{"compound": "HfSiO4", "space_group": "R-3m", "system": "+1.5% biaxial strain in the (0001) plane", "method": "GW (G0W0 from PBE)", "theoretical lowest direct bandgap [eV]": 6.955}
{"compound": "yttrium niobium oxide (YNbO4)", "space_group": "P-4m2", "method": "r²SCAN+rVV10", "theoretical lowest direct bandgap [eV]": 2.593, "lab value": "YNbO4 (C2/c): optical gap 4.4 eV (at an unstated temperature, from Tauc plots of transmittance, on a single crystal)"}
{"compound": "gallium aluminum arsenide (GaAl3As4)", "space_group": "Amm2", "system": "-3% uniaxial strain along [100]", "method": "DFT-LDA", "theoretical lowest direct bandgap [eV]": 0.865, "lab value": "unstrained Ga0.25Al0.75As (alloy, F-43m): smallest direct gap 2.42 eV (300 K, Schottky barrier photoresponse)"}
{"compound": "CSi9", "space_group": "I-4", "method": "rSCAN", "theoretical lowest direct bandgap [eV]": 1.360}